First-principles data

When L12 FePt3 (+3% uniaxial strain along [110]) is calculated with HSE (remark: not the ground state), the magnetic moment per atom is 1.3 μB/atom. In the lab, unstrained Fe0.25Pt0.75 (alloy, Fm-3m) shows a saturation moment per atom of 0.94 μB (4.2 K, magnetization).

When the nickel iron zinc nitride NiFe2ZnN [P4/mmm] is calculated with HSE, the magnetic moment per atom is 1.1 μB/atom.

We ran GGA-PBEsol on MnRuP4 [P2/m] (on the lattice of MnRuAs4) and found that its magnetic moment per atom is 0.2 μB/atom.

When the sodium gadolinium selenide NaGdSe2 [R-3m] (-2.4% biaxial strain in the (0001) plane, other dimensions held) is calculated with BLYP+U, the magnetic moment per atom is 1.8 μB/atom.

When the barium copper oxide BaCu3O4 [Cmmm] (+3% biaxial strain in the (010) plane, other dimensions held) is calculated with BEEF-vdW, the magnetic moment per atom is 0.1 μB/atom.

When Mn2RhB2 [Cmmm] (+4.5% shear strain between [010] and [001]) is calculated with DFT-LDA, the magnetic moment per atom is 1.0 μB/atom.

We ran DFT-LDA on full-Heusler Co2MnSb and found that its magnetic moment per atom is 1.3 μB/atom.

We ran HSE on the calcium manganese phosphide CaMn2P2 [P-3m1] (-1.5% uniaxial strain along [0001]) and found that its magnetic moment per atom is 2.0 μB/atom.

We ran WC on MnFeIn2 [Fm-3m] and found that its magnetic moment per atom is 1.4 μB/atom.

We ran SCAN on Fe3Al intermetallic [Fm-3m] (+2% biaxial strain in the (001) plane) and found that its magnetic moment per atom is 1.8 μB/atom. Experimentally, unstrained Fe3Al (Fm-3m) has a saturation moment per atom of 1.3 μB.

When Co2FeCu7 intermetallic [Pm] is calculated with AM05, the magnetic moment per atom is 0.5 μB/atom.

When the europium iron hydride Eu2FeH6 [Fm-3m] (+1% biaxial strain in the (001) plane, other dimensions held) is calculated with GGA-PBEsol, the magnetic moment per atom is 1.6 μB/atom.

We ran DFT-LDA on θ-MnN [I4/mmm] (+2.4% biaxial strain in the (001) plane, other dimensions held) and found that its magnetic moment per atom is 0.0 μB/atom.

When La2MnO4 [I4/mmm] (at 16 GPa) is calculated with r2SCAN+rVV10, the magnetic moment per atom is 0.0 μB/atom.

We ran HISS on WNbFe intermetallic [Imma] and found that its magnetic moment per atom is 0.8 μB/atom.

We ran GGA-PBEsol on CoNiAgIr intermetallic [Pmm2] (+1% uniaxial strain along [010]) and found that its magnetic moment per atom is 0.7 μB/atom.